According to PBEsol+DMFT, 2H-NbSe2 ([1-100]–[0001] shear strain: +4.5%) has a theoretical Eg of 0.0 eV. In the lab, unstrained NbSe2 (P63/mmc) shows a band gap of 0 eV (a metal, no gap).
At the GGA-PBEsol level, CuAlCl4 in C2, no. 5 (remark: doubtful: it relaxed to a cell whose proportions differ from the given one's by over 8%) shows a cell volume per atom of 24 Å³ per atom. In the lab, CuAlCl4 (Pna21) shows a volume of 25.06 Å³/atom (293 K, diffraction).
At the PET-OMat-S (machine-learned potential) level, Ge in P21/m, no. 11 shows a cell volume per atom of 25 Å³ per atom. Experimentally, Ge (Fd-3m) has a volume of 22.63 Å³/atom (diffraction).
At the HISS level, Mn2C in Pnnm (remark: doubtful) shows an electronic DOS in a window of about ±0.2 eV centered on the Fermi energy of 0.252 states/eV per atom, a spin polarization near the Fermi level of -29.46 % and a largest on-site spin moment of 3.297 μ_B.
At the GGA-PBEsol level, MnAu2 in Immm, no. 71 (in the MnPt2 lattice) shows a net spin moment of 1.3 Bohr magnetons per atom. In experiments on unstrained MnAu2 (tetragonal, I4/mmm), the saturation moment per atom is 1.13 μB (in a saturating field, field-induced ferromagnetic state, fields up to 300 kOe, pulsed-field magnetization).
At the HSEsol+SOC level, IrRhZnAl in F-43m, no. 216 shows a lowest ω_opt(Γ) (< 0 if imaginary) of 192.1 cm^-1.
At the r²SCAN level, VMnGa in I4mm (+0.75% uniaxial strain along [001]) shows a cell parameter a of 2.960 Å, a lattice parameter c of 8.584 Å, a density of 7.754 g/cm³, an avg. NN distance rNN of 2.458 Å, a minimum first-shell coordination distance d_min of Ga of 2.584 Å and a distance from gallium to the furthest atom in its first coordination sphere of 2.960 Å.
At the HSE level, Bi2OS2 in Ibam, no. 72 ([100]–[001] shear strain: +4.5%) shows a theoretical Eg of 2.1 eV. As measured, unstrained Bi2OS2 (tetragonal layered, CeOBiS2 type, P4/nmm) has a band gap of 0.99 eV (powder, diffuse reflectance).